- CaSi4Sr(100) surface in #119, slab thickness = 10.8 Å: optB86b-vdW work function Φ 3.48 eV
- InLaMgSr(110) surface in #216, slab thickness = 8.4 Å: HSE06 calculated band gap Eg 0.00 eV
- F6PdTl2(110) surface in #225, slab thickness = 6.0 Å: HSE06 ionization energy 8.40 eV
- Mn in Pm-3n, (111) surface, 5.4 Å film: PBEsol+DMFT maximum long-time d-shell magnetic moment in the paramagnetic phase 3.475 μB, max. instantaneous d moment 3.648 μB
- HfZrN2 in C2/m: r2SCAN mean atomic volume 11.8 Å³/atom
- L12 Pt3In in Pm-3m, (111) surface, 6.9 Å film: PBEsol mean density of states in a window of roughly ±0.2 eV centred on EF 0.941 states/eV per atom
- InGaP2 in Cm: LDA (remark: doubtful: it includes the strain energy of another functional's geometry) formation energy from the elements -0.28 eV atom⁻¹
- Rb2Se5Si2 in #15: PBEsol lattice parameter a 16.12 Å, length of lattice vector b 15.92 Å, cell length c 9.271 Å, ∠(a, c) of the conventional cell 101.7 °
- YPSe4 in P-1: r²SCAN+D3(BJ) (remark: doubtful) direction-averaged hole mass mh (harmonic mean) 1.137 m₀
- SiO2 in Cmc21, H substituting for O (site 2 of 5), 1 in 16: PBEsol substitutional energy 6.60 eV
- ScRhCu4 in F-43m, neutral Rh-on-Cu antisite, 24-atom cell: PBEsol mean density of states in a window of roughly ±0.4 eV centred on EF 0.567 states/eV per atom
- MnFe3Si8 in P4/mmm, As substituting for Si (site 1 of 4), 12.5% As: LDA+SOC mean density of states in a window of roughly ±0.4 eV centred on EF 0.465 states/eV per atom, total magnetic moment per cell 0.289 μB, largest atomic spin magnetic moment 0.273 μB, maximum magnitude of the site-projected orbital moment 0.001 μB
- scheelite-type BiF4Li: r²SCAN+D3(BJ)-ATM mean atomic volume 12.9 Å³/atom; vs experimental value: volume 13.25 Å³/atom (diffraction)
- low-cristobalite AlO4P in #20, lead-on-aluminum substitution (Pb_Al), substituted fraction x = 1/4: r2SCAN lattice parameter a 7.022 Å, length of lattice vector b 7.373 Å, cell length c 7.351 Å, mean dopant-site bond length (CN = 4) 2.211 Å, relative change in volume per atom 7.750 %
- Pt12W(001) surface in #204, slab thickness = 7.4 Å: r²SCAN+D3(BJ) calculated band gap Eg 0.00 eV
- Ta2NbW3 in C2/m, Mo substituting for Ta (site 2 of 3), 1 in 12: r2SCAN lattice parameter a 4.551 Å, length of lattice vector b 13.68 Å, cell length c 6.447 Å, mean dopant-site bond length (CN = 8) 2.763 Å, relative change in volume per atom -0.386 %